DFT results

Task: estimate the PBEsol result for a slab model of the (010) surface of Si1 Ti1 (approx. thickness 8 Å, Hf instead of the outermost Ti).
Answer: mean nearest-neighbour distance 2.631 Å, out-of-plane distance between the outermost atoms 6.694 Å and separation between a replacement atom and the closest atom in the rest of the thin film 2.637 Å

Q: What does AM05 give for a tetragonal As1 Cu1 In2 Se2(1 0 0) slab (space group #119) (slab thickness = 8.4 Å) (remark: doubtful: it includes the strain energy of another functional's geometry)?
A: The specific surface energy is 0.42 J m⁻².

Q: What does HSE06 give for a Bi substitutional on Cd (site 1 of 2) in orthorhombic ordered Mg0.25Cd0.75Te (space group #38) (dopant: Bi, 16.7%)?
A: The calculated largest spacing between adjacent energy levels near the Fermi level is 0.296 eV, the calculated energy separation between the highest filled and lowest empty states is 0.000 eV, the cell spin magnetic moment is 0.997 μ_B and the highest spin moment of any atom is 0.304 μ_B.

Task: estimate the MS-PBEl result for cubic Ni4 Rh1 Sc1 (space group #216).
Answer: electronic density of states near the Fermi level (within about 0.4 eV) 1.203 states/eV per atom, near-EF spin polarization -36.35 % and highest spin moment of any atom 0.511 μ_B

Task: estimate the PBEsol result for a tetragonal Ca1 Ir1 Ta1(1 0 1) slab (space group #129) (slab thickness = 7.5 Å).
Answer: specific surface energy 1.65 J m⁻²

Q: What does r2SCAN give for Sn substituting for Sb (5-fold site) in CuTi2Sb3 (space group P-4m2) (1 in 12)?
A: The ΔE_sub is 0.68 eV.

Task: estimate the r2SCAN result for triclinic C3 Ga1 Ge8 Sn6 (space group #1) (long dopant–dopant distance).
Answer: electronic density of states near the Fermi level (within about 0.4 eV) 0.108 states/eV per atom

Task: estimate the r2SCAN result for a tetragonal Si4 Ta1 W1(1 1 0) slab (space group #123) (slab thickness = 9.1 Å).
Answer: E_vac − EF 4.21 eV

Task: estimate the PBEsol result for the (100) surface of orthorhombic ZnSnN2 (space group Pna21) (8.8 Å film).
Answer: ionization potential (IP) 5.12 eV

Task: estimate the PBEsol result for beta-PdCu (remark: doubtful: the average over energy may be far from the value at the Fermi level itself, and can even change the other way).
Answer: electronic density of states near the Fermi level (within about 0.4 eV) 1.169 states/eV per atom

Task: estimate the r2SCAN+rVV10 result for a neutral Ga interstitial in Ga3Al3P4Sb2 (space group Cm) (36-atom cell).
Answer: calculated largest spacing between adjacent energy levels near the Fermi level 0.999 eV and calculated energy separation between the highest filled and lowest empty states 0.000 eV

Task: estimate the r2SCAN+SOC result for a tetragonal Bi1 Ca1 Mg1(1 0 0) slab (space group #139) (slab thickness = 9.0 Å).
Answer: E_vac − EF 3.60 eV

Task: estimate the rVV10 result for a freestanding sheet of monoclinic ordered Zr0.6Ti0.4S2 (space group #12) (number of layers: 1).
Answer: calculated band gap 0.60 eV

Task: estimate the optPBE-vdW result for Heusler NbCo2Al.
Answer: electronic density of states near the Fermi level (within about 0.4 eV) 0.505 states/eV per atom, near-EF spin polarization 17.80 % and highest spin moment of any atom 0.991 μ_B
When it is measured, the ordered moment is 0.67 μB (for Co).

Q: What does HISS give for a (100) film of Ba2Cu2O3 (about 13 Å thick (on the ordered crystal's own axes), with Ca for the outermost Ba)?
A: The electron affinity (EA) is 1.95 eV.

Q: What does rMS-RPBEl give for the (0001) surface of Sc2Pd2Sn (space group R-3m) (14.7 Å film)?
A: The E_vac − EF is 2.77 eV.

Q: What does LDA give for Zn substituting for In in Ti3InN (space group Pm-3m) (1 in 8)?
A: The calculated energy separation between the highest filled and lowest empty states is 0.000 eV.

Task: estimate the HSE06 result for a rhombohedral Cl6 Li2 Rb1 Y1(11-20) slab (space group #148) (slab thickness = 6.5 Å).
Answer: mean nearest-neighbour distance 2.515 Å, extent of the slab's atomic coordinates along the surface normal 5.417 Å and minimum interatomic distance 2.260 Å

Q: What does r2SCAN+D3(BJ)-ATM give for a Cd substitutional on Al in rhombohedral Al2 B2 Ca1 O7 (space group #155) (on 1 of 8 sublattice sites)?
A: The calculated largest spacing between adjacent energy levels near the Fermi level is 4.536 eV and the calculated energy separation between the highest filled and lowest empty states is 0.292 eV.

Task: estimate the HSE06 result for the (10-10) surface of NbMnAs (space group P-62m) (16.7 Å film) (remark: not the ground state; doubtful: it includes the strain energy of another functional's geometry).
Answer: specific surface energy 1.41 J m⁻²

Task: estimate the HSE06 result for HgZnSeTe (space group P3m1).
Answer: calculated lowest direct band-gap energy E_dir 0.172 eV

Task: estimate the r2SCAN result for orthorhombic As1 Pd1 Y1 (space group #62).
Answer: length of lattice vector a 7.067 Å, b-axis length 4.124 Å, length of lattice vector c 7.919 Å, crystallographic density Dx 7.779 g/cm^3, mean nearest-neighbour distance 2.717 Å and minimum interatomic distance 2.619 Å

Q: What does r2SCAN give for a Mn substitutional on Ru in hexagonal Ba3 Na1 O9 Ru2 (space group #194) (on 1 of 4 sublattice sites) (remark: not the ground state)?
A: The cell spin magnetic moment is 9 μ_B and the highest spin moment of any atom is 2.047 μ_B.

Q: What does MACE-MPA-0 (machine-learned potential) give for a Si substitutional on Bi in rhombohedral Bi1 O3 Y1 (space group #161) (on 1 of 6 sublattice sites)?
A: The ΔE_sub is -0.25 eV.